DFT results

orthorhombic lanthanum indium oxide La3InO6 (space group #36), Pb_In, 1/4 substitution by hybrid DFT (HSE06) → substitution energy 2.31 eV
tetragonal Mg2SiO4 (magnesium orthosilicate) (space group #141) by DFT (r2SCAN) → lattice constant a 5.694 Å, lattice constant c 8.051 Å
HfZrMoRh (space group F-43m), Fe substituting for Rh, 1 in 8 by MACE-MPA-0 (machine-learned potential) → substitution energy 1.75 eV
MgCd3S3Se (space group Cm), (010) surface, 10.3 Å film by MS1 → electron affinity 3.82 eV
chalcopyrite lithium aluminum telluride, Co_Al, 1/10 substitution by r²SCAN+rVV10 → net spin moment of the cell 4 μB, largest spin moment on one atom 2.491 μB
Ba2Mg2Ga (space group P-1), Cd substituting for Ga, 1 in 6 by DFT (r2SCAN) → lattice constant a 7.122 Å, lattice constant b 7.126 Å, lattice constant c 8.083 Å, mean distance from the doped site to its 4 nearest neighbours 2.981 Å, change in volume per atom 1.246 %
Ga2O3 (space group Pbcn), (100) surface, 11.0 Å film by DFT (PBEsol) → electron affinity 4.35 eV; vs observed: Ga2O3 (C2/m): electron affinity 4 eV (single crystal, (100) face, photoemission spectroscopy)
cubic Mg-Ir-Co-Al compound MgIrCoAl (space group #216) by DFT (PBEsol) → lattice constant a 5.935 Å, density 9.610 g/cm³, mean distance to the nearest neighbour 2.570 Å, shortest distance between two atoms 2.570 Å
cubic Ta-Ru compound Ta15Ru (space group #221), V_Ta^× (site 3 of 4), supercell of 32 atoms, under ruthenium-rich conditions by hybrid DFT (HSE06) (remark: doubtful: it includes the strain energy of another functional's geometry) → formation energy 3.49 eV
cubic Co-Pt compound CoPt3(111) (space group #221), 6.6 Å thick film by DFT (r2SCAN) → work function 5.34 eV
PdNi6 (space group I4/mmm), Au substituting for Pd, 1 in 5 by DFT (r2SCAN) → substitution energy 0.34 eV
MoSi (space group P4/nmm) by r²SCAN-L → density of states within about 0.4 eV of the Fermi level 0.366 states/eV per atom
orthorhombic Ta-Rh compound Ta2Rh3(010) (space group #43), 13.1 Å thick film by hybrid DFT (HSE06) → calculated band gap 0.00 eV
Ga2Al3N4P (space group R3m), C substituting for N (site 3 of 4), 1 in 12 by optB88-vdW (remark: doubtful: it includes the strain energy of another functional's geometry) → substitution energy 1.91 eV
hexagonal La-Cu-Al compound La2Cu3Al (space group #194), V_Cu^×, 36-atom supercell by hybrid DFT (HSE06) → density of states within about 0.4 eV of the Fermi level 0.404 states/eV per atom
monoclinic tin lead mercury selenide Sn2Pb2HgSe5 (space group #8) by DFT (r2SCAN) → formation energy -0.45 eV per atom